DFT (PBEsol) run on KZn4P3 [R-3m] finished: E_form = -0.29 eV/atom
r2SCAN meta-GGA run on rhombohedral KNbO3 [R3m], uniaxial [1-100] strain of +1.5%, laterally clamped finished: calculated bandgap energy = 2.77 eV
PBEsol+DMFT run on CoPtNi2 [P4/mmm] finished: largest screened d-shell local moment in the paramagnetic phase = 1.485 μ_B, max. d-shell μ_inst = 1.850 μ_B, effective mass enhancement = 2.971
DFT (PBEsol) run on ordered W0.5Mo0.5Al [Pm] finished: incompressibility = 196 GPa
r2SCAN meta-GGA run on LaTaO4 [C2/m] finished: cell volume per atom = 16.7 Å³/atom; vs expt.: LaTaO4 (Cmc21): volume 13.61 Å³/atom (diffraction)
DFT-LDA run on MgCN2 [R-3m] (remark: doubtful: it includes the strain energy of another functional's geometry) finished: total-energy difference E − E_P63/mmc = -0.81 meV/atom
PET-OMat-S (machine-learned potential) run on CdCN2 [R-3m], +3% shear strain between [0001] and [11-20] finished: lowest ω_opt(Γ) (< 0 if imaginary) = 169.8 cm-1
HSE12s run on TaWTiC3 [R3] finished: calculated bandgap energy = 0.00 eV